Simulation summary

With LDA, we obtain for Rh substituting for Sr in infinite-layer SrCuO2 (P4/mmm) (1 in 8) (remark: doubtful: it includes the strain energy of another functional's geometry) a substitutional energy of 6.49 eV.

Calculations on CoPt₃Ni₂Cu₂Al₈ (I4mm) with r2SCAN yield a cell volume per atom of 13.1 Å³/atom.

With r2SCAN, we obtain for Sc₄AsTe₄ (010) (C2/m) (slab thickness = 8.0 Å) a nearest-neighbor distance averaged over all atoms of 2.740 angstrom, a distance between the top and bottom atomic planes of the slab of 6.724 angstrom and a minimum interatomic distance of 2.622 angstrom.

Calculations on the (110) surface of Au3Ge2 (P-1) (8.9 Å film) with r2SCAN-L (remark: doubtful) yield a density of states N(E) averaged over approximately EF ± 0.2 eV of 0.360 states/eV per atom.

Calculations on the (100) facet of calcium magnesium antimonide (CaMgSb) (I4/mmm) (slab thickness = 4.4 Å) with HSE06 yield a calculated Eg of 0.54 eV.

With HSE06, we obtain for Se substituting for Sn in SrSnO3 (Imma) (1 in 6) a calculated largest gap near EF of 2.658 eV and a calculated gap between the highest occupied and lowest unoccupied levels of 2.658 eV. In experiments on undoped SrSnO3 (Pnma), the band gap is 3.9 eV (powder, 295 K, UV-Vis-NIR reflectance).

Calculations on the (010) facet of Au-Ag-In compound Au₆Ag₂In (C2/m) (slab thickness = 4.2 Å) with r2SCAN yield a nearest-neighbor distance averaged over all atoms of 2.837 angstrom, a distance between the top and bottom atomic planes of the slab of 2.588 angstrom and a minimum interatomic distance of 2.806 angstrom.

With SevenNet-0+D3(BJ) (machine-learned potential), we obtain for In substituting for B (site 2 of 3) in AlB5N6 (C2) (1 in 20) a substitutional energy of 6.16 eV.